KTaO3 (Pm-3m) (-4.5% uniaxial strain along [111]) was studied in GW (G0W0@PBE), where its calculated minimum direct band gap equals 3.768 eV. In the lab, unstrained KTaO3 (Pm-3m) shows a smallest direct gap of 4.15 eV (295 K, spectroscopic ellipsometry).
Within r²SCAN, HgAc₄CuGe₂ (R-3m, No. 166) is found to have a theoretical density of 9.170 g cm⁻³, a nearest-neighbor distance averaged over all atoms of 3.304 Å, a lattice parameter a of 5.510 Å, a c of 27.22 Å and a mean Cu-site bond distance (CN = 14) of 3.579 Å.
Within MACE-MPA-0+D3(BJ) (machine-learned potential), Bi₃Sb₅ (R3m, No. 160) (+0.75% biaxial strain in the (0001) plane) is found to have an atomic volume of 31.9 Å3/atom.
Within r²SCAN, Ta₃Ge₄Si₂ (C222, No. 21) (-2% uniaxial strain along [001]) is found to have a longest Ta bond length in the first coordination shell of 2.920 Å and a strain averaged over the two transverse directions of 0.390 %.
Within WC, perovskite RbMnF3 (Pm-3m) is found to have a total magnetic moment per atom of 0.00 Bohr magnetons per atom.
Within r²SCAN, Pb3Zr2TiO9 (Amm2) (-3% biaxial strain in the (100) plane) is found to have an atomic volume of 13.5 Å3/atom.
Within LDA, TiWS₂Se₂ (P3m1, No. 156) (remark: doubtful) is found to have a density of electronic states g(E) within roughly 0.2 eV on either side of the Fermi level of 0.219 states/eV per atom.
Within r²SCAN, PbTlI₃ (Cmcm, No. 63) (+4.5% shear strain between [001] and [100]) is found to have a lowest q = 0 optical phonon frequency ν_opt (minus sign if imaginary) of 11.18 cm-1, a one-third of the trace of the high-frequency dielectric tensor of 5.878 and a long-wavelength refractive index n_∞ averaged over polarisation directions of 2.424.
Within PET-MAD-S 1.6 (machine-learned potential), TiZrHfPb₃O₉ (P3m1, No. 156) (+2% biaxial strain in the (0001) plane, other dimensions held) is found to have an energy difference ΔE with respect to the unstrained lattice of 11.49 meV atom⁻¹ and a mean biaxial stress (tension positive) of 6.350 GPa.
Within PET-MAD-S 1.6 (machine-learned potential), cubic WO₃ (-1.5% uniaxial strain along [111]) is found to have a lowest q = 0 optical phonon frequency ν_opt (minus sign if imaginary) of -246.7 cm-1.
Within PBEsol+D3(BJ), Al₃GaIn₂N₆ (P3m1, No. 156) (at 5 GPa) is found to have a calculated band-gap energy of 1.16 eV.
Within optB88-vdW, TiCl4 (C2/c) is found to have an atomic volume of 24.4 Å3/atom. As measured, TiCl4 (P21/c) has a volume of 29.62 Å³/atom (150 K, diffraction).
Cu2NiSn (Amm2) (+1.5% uniaxial strain along [100]) was studied in PET-OMAD-S (machine-learned potential), where its energy difference ΔE with respect to the unstrained lattice equals 1.349 meV atom⁻¹ and its uniaxial normal stress (compression negative) equals 2.063 GPa.
Within PBE, Nb₂MgSr₃O₉ (P-3m1, No. 164) (-0.5% uniaxial strain along [11-20]) is found to have a strain averaged over the two transverse directions of 0.125 %.
W₂Ni (Fm-3m, No. 225) was studied in PBEsol, where its E_form equals 0.81 eV per atom.
NbEr (P-6m2, No. 187) was studied in revPBE, where its density of electronic states g(E) within roughly 0.2 eV on either side of the Fermi level equals 3.494 states/eV per atom, its avg. Fermi velocity v_F equals 1.250 10⁵ m/s, its spin polarization near E_F equals -63.51 % and its largest atomic spin magnetic moment equals 2.504 μB.
Within MACE-MPA-0 (machine-learned potential), ZnPd (R-3m, No. 166) is found to have an E_form of -0.45 eV per atom.
AuAg12In3 (Pmmm) (-0.8% uniaxial strain along [010]) was studied in LDA, where its density of electronic states g(E) within roughly 0.4 eV on either side of the Fermi level equals 0.302 states/eV per atom.
Within r²SCAN, SrAl2NbO6 (R32) is found to have a density of electronic states g(E) within roughly 0.2 eV on either side of the Fermi level of 0.457 states/eV per atom.
high-temperature clinoenstatite (MgSiO3) (C2/c) (-1% uniaxial strain along [001]) was studied in PET-MAD-S 1.6 (machine-learned potential), where its atomic volume equals 10.7 Å3/atom. When unstrained MgSiO3 (Pbca) is measured, the volume is 10.41 Å³/atom (diffraction).
Within HSE06@PBE, AlB₂P₃ (P3m1, No. 156) is found to have a calculated minimum direct band gap of 2.308 eV.
Within r²SCAN+D3(BJ), Sn₃ZnO₄ (I4mm, No. 107) (+1% uniaxial strain along [001]) is found to have an atomic volume of 16.9 Å3/atom.
Within PBEsol, RbBC₇ (Amm2, No. 38) (on the lattice of CsBC7) is found to have a nearest-neighbor distance averaged over all atoms of 1.644 Å and a mean Rb-site bond distance (CN = 12) of 3.316 Å.
Within PBEsol, Ni₃O₄ spinel (+3.6% shear strain between [001] and [110]) is found to have a nearest-neighbor distance averaged over all atoms of 1.889 Å, a minimum distance from O to its nearest neighbors of 1.871 Å and a longest O bond length in the first coordination shell of 1.932 Å.
ordered Ge₀.₇₅Si₀.₂₅O₂ (P2, No. 3) (-1% biaxial strain in the (001) plane) was studied in r²SCAN, where its longest Ge bond length in the first coordination shell equals 1.941 Å and its out-of-plane strain normal to (001) equals 0.658 %.
ordered W₀.₅Mo₀.₅SeTe (P-6m2, No. 187) (+2% uniaxial strain along [11-20]) was studied in rev-vdW-DF2, where its c equals 13.56 Å, its theoretical density equals 8.286 g cm⁻³, its nearest-neighbor distance averaged over all atoms equals 2.635 Å, its minimum distance from Te to its nearest neighbors equals 2.706 Å, its longest Te bond length in the first coordination shell equals 2.719 Å and its strain averaged over the two transverse directions equals -0.416 %.
TiNb₃S₈ (C2/m, No. 12) was studied in SevenNet-l3i5 (machine-learned potential), where its atomic volume equals 20.5 Å3/atom.
Within r²SCAN, cadmoselite (CdSe) is found to have an electron effective mass of 0.10 m0. As measured, it has an electron mass of 0.13 m_e (at Γ).
Within MACE-MPA-0+D3(BJ) (machine-learned potential), Si2CN4 (Aea2) (-1.2% biaxial strain in the (001) plane) is found to have an energy difference ΔE with respect to the unstrained lattice of 4.932 meV atom⁻¹ and a mean biaxial stress (tension positive) of -4.837 GPa.
Within PET-MAD-S 1.6 (machine-learned potential), Cs2LiInBr6 (P4/mmm) (P4/mmm order with 33% unlike pairs) is found to have an energy relative to the ordered Fm-3m structure of 63.55 meV atom⁻¹.
Within PBEsol, ordered Mg₀.₂₅Cd₀.₂₅Zn₀.₅O (P3m1, No. 156) is found to have an atomic volume of 12.9 Å3/atom.
Within PBEsol, AgLi₂HF₂ (P-3m1, No. 164) (-1.5% biaxial strain in the (0001) plane) is found to have an atomic volume of 9.7 Å3/atom.